First-principles data

HSE06 run on PaPb2O4Cl in P4/mmm finished: calculated minimum direct band gap = 3.43 eV
r2SCAN run on MgCs2Ge4 in Fddd finished: magnetic moment per atom = 0.00 μB/atom
r²SCAN+U run on FeAgCs2F6 in P4/mmm finished: largest local moment = 4.03 μ_B, μ0M = 0.00 T, FM stabilisation energy against the most favourable competing order = -38 meV per magnetic atom
r2SCAN run on TlPd2Sc in Fm-3m finished: calculated density = 10.74 g cm⁻³, energy of cohesion = 4.24 eV atom⁻¹, N(EF) = 0.47 per eV per atom
r²SCAN+rVV10 run on Ga2In6PtO8 in Fm-3m finished: E_form = -1.71 eV atom⁻¹
r2SCAN run on CrKTe in P4/nmm finished: volume = 29.5 Å3/atom
r2SCAN run on VTi2N3 in I4/mmm, no spin finished: E_form = -1.69 eV atom⁻¹
r²SCAN+U run on NaCaCo2F7 in Imma finished: largest local moment = 2.64 μ_B, μ0M = 0.00 T, FM stabilisation energy against the most favourable competing order = -14.3 meV per magnetic atom
r²SCAN+U+rVV10 run on Fe2Cs3Cl9 in P-3m1 finished: calculated density = 3.58 g cm⁻³
r2SCAN run on AgK2F6 in I4/mmm finished: calculated density = 3.52 g cm⁻³, decomposition energy ΔEd (compound minus competing phases) = -38 meV per atom, energy of cohesion = 3.09 eV atom⁻¹
r²SCAN+rVV10 run on Cr5O12 in Fmm2 finished: calculated minimum direct band gap = 0.81 eV
r2SCAN run on Ce2BiN2 in I4/mmm finished: E_form = -1.48 eV atom⁻¹
HSE06 run on HfSr2O4 in Cmce finished: calculated minimum direct band gap = 5.56 eV
r2SCAN run on RbAu5 in P6/mmm finished: volume = 21.9 Å3/atom [expt.: volume 21.30 Å³/atom (diffraction)]
r2SCAN run on Cr3CP in Cmcm finished: E_form = -0.23 eV atom⁻¹
HSEsol run on LiInP2Se6 in P-31c finished: calculated minimum direct band gap = 2.26 eV, calculated density = 4.53 g cm⁻³, decomposition energy ΔEd (compound minus competing phases) = -36 meV per atom